Simulation summary

Fe [Fm-3m] was studied in LDA, where its density of states at the Fermi energy equals 1.565 states/eV per atom, its mean Fermi velocity ⟨vF⟩ equals 3.976 10⁵ m/s, its isotropic shear modulus μ (Hill approximation) equals 203.3 GPa, its E_VRH equals 509.8 GPa, its elastic tensor component C11 equals 510.8 GPa and its elastic tensor component C12 equals 261.9 GPa. When Fe (Im-3m) is measured, the shear modulus is 82.2 GPa (averaged from the elastic constants by Kröner's method, at room temperature, by resonant ultrasound spectroscopy, on a single crystal) and the Young's modulus is 207 GPa (ingot iron).
WMo [Cmmm] (-1% biaxial strain in the (100) plane) was studied in PBEsol, where its density of states at the Fermi energy equals 0.530 states/eV per atom, its mean Fermi velocity ⟨vF⟩ equals 8.194 10⁵ m/s, its E(ε) − E(0) equals 5.794 meV atom⁻¹ and its average in-plane stress (σxx + σyy)/2 (tensile > 0) equals -5.900 GPa.
Within PBE, GeBiGaSe4 [I-4m2] is found to have a density of states at the Fermi energy of 0.283 states/eV per atom.
Within PBE+SOC, TaSnC2 [P-4m2] is found to have a density of states at the Fermi energy of 0.455 states/eV per atom and a mean Fermi velocity ⟨vF⟩ of 4.707 10⁵ m/s.
1T-PtSSe was studied in vdW-DF-cx, where its density of states at the Fermi energy equals 0.123 states/eV per atom, its isotropic shear modulus μ (Hill approximation) equals 36.26 GPa, its E_VRH equals 89.15 GPa, its elastic tensor component C11 equals 193.8 GPa, its elastic tensor component C12 equals 64.90 GPa and its elastic tensor component C13 equals 37.99 GPa.
α-MoSi2 was studied in LDA (VWN)+SOC, where its density of states at the Fermi energy equals 0.084 states/eV per atom.
Within r2SCAN, PbRuO3 [Pm-3m] is found to have a density of states at the Fermi energy of 0.252 states/eV per atom, a spin polarisation near the Fermi level of -61.09 % and a largest local magnetic moment (spin contribution) of 1.271 μ_B.
Within PBE, rock-salt TaN is found to have a density of states at the Fermi energy of 0.428 states/eV per atom, a mean Fermi velocity ⟨vF⟩ of 9.282 10⁵ m/s, an isotropic shear modulus μ (Hill approximation) of 114.4 GPa, an E_VRH of 307.8 GPa, an elastic tensor component C11 of 708.1 GPa and an elastic tensor component C12 of 143.8 GPa. In the lab, TaN (hcp) shows a Young's modulus of 575.6 GPa.
Within PBE, Mn3Co3AsP2 [P-62m] (+6.75% shear strain between [1-100] and [11-20]) is found to have a density of states at the Fermi energy of 0.463 states/eV per atom, a spin polarisation near the Fermi level of -40.84 %, a largest local magnetic moment (spin contribution) of 2.908 μ_B, an E(ε) − E(0) of 14.91 meV atom⁻¹ and a shear stress component of 5.932 GPa.
Within PBE, LiVSe2 [R-3m] is found to have a density of states at the Fermi energy of 1.457 states/eV per atom, a mean Fermi velocity ⟨vF⟩ of 0.882 10⁵ m/s, a spin polarisation near the Fermi level of 100 % and a largest local magnetic moment (spin contribution) of 1.844 μ_B.
Ca2HfVO6 [P4/mmm] was studied in PBE, where its density of states at the Fermi energy equals 0.314 states/eV per atom and its spin polarisation near the Fermi level equals 83.46 %.
Within r2SCAN, Hf3NbC4 [Pm-3m] (remark: doubtful) is found to have a density of states at the Fermi energy of 0.177 states/eV per atom.
GaAlNP [Pmm2] (under uniaxial strain of +1% in the [100] direction, other dimensions fixed) was studied in TPSS, where its density of states at the Fermi energy equals 0.020 states/eV per atom.
HfWAl [P-6m2] was studied in PW91, where its density of states at the Fermi energy equals 0.414 states/eV per atom and its mean Fermi velocity ⟨vF⟩ equals 6.053 10⁵ m/s.
Within PBE, HfSi [Fm-3m] is found to have a density of states at the Fermi energy of 0.254 states/eV per atom.
Within r2SCAN, alpha-Ta is found to have a density of states at the Fermi energy of 1.219 states/eV per atom, a mean Fermi velocity ⟨vF⟩ of 6.340 10⁵ m/s, an isotropic shear modulus μ (Hill approximation) of 69.74 GPa, an E_VRH of 187.8 GPa, an elastic tensor component C11 of 279.8 GPa and an elastic tensor component C12 of 165.0 GPa. In experiments on it, the shear modulus is 70 GPa, the Young's modulus is 185.7 GPa (isotropic), the C11 is 267 GPa (bcc) and the C12 is 161 GPa (single crystal, 300 K).
Within PBEsol, TiS2 [P63/mmc] (at 4 GPa) is found to have a density of states at the Fermi energy of 0.303 states/eV per atom and an enthalpy difference with respect to the P42/nmc structure of -162.9 meV atom⁻¹.
Within revPBE, NiS [Fm-3m] (biaxial ε∥ = +0.5%, (001) plane) is found to have a density of states at the Fermi energy of 0.740 states/eV per atom, a mean Fermi velocity ⟨vF⟩ of 6.299 10⁵ m/s, an E(ε) − E(0) of 0.573 meV atom⁻¹ and an average in-plane stress (σxx + σyy)/2 (tensile > 0) of 1.073 GPa.
TaCoAl2 [I-4m2] was studied in PBE, where its density of states at the Fermi energy equals 0.611 states/eV per atom and its mean Fermi velocity ⟨vF⟩ equals 3.194 10⁵ m/s.
Within SCAN, CrFeZnAl [P4mm] is found to have a density of states at the Fermi energy of 0.292 states/eV per atom, a mean Fermi velocity ⟨vF⟩ of 3.761 10⁵ m/s, a spin polarisation near the Fermi level of -1.48 % and a largest local magnetic moment (spin contribution) of 2.897 μ_B.
Within AM05, VN [Fm-3m] (at 9 GPa) is found to have a density of states at the Fermi energy of 0.812 states/eV per atom and a mean Fermi velocity ⟨vF⟩ of 4.729 10⁵ m/s.
Within rev-vdW-DF2, HfZrN [Cmmm] is found to have a density of states at the Fermi energy of 0.473 states/eV per atom.
Within r²SCAN+D3(BJ)-ATM, TiN (under uniaxial strain of +2% in the [001] direction) is found to have a density of states at the Fermi energy of 0.414 states/eV per atom, a mean Fermi velocity ⟨vF⟩ of 7.280 10⁵ m/s, an E(ε) − E(0) of 6.852 meV atom⁻¹ and a tension-positive uniaxial stress of 10.84 GPa.
Within optB86b-vdW, Fe2Co2PdPtMnNi [R3m] (at 3 GPa) is found to have a density of states at the Fermi energy of 1.222 states/eV per atom, a spin polarisation near the Fermi level of -63.39 % and a largest local magnetic moment (spin contribution) of 3.352 μ_B.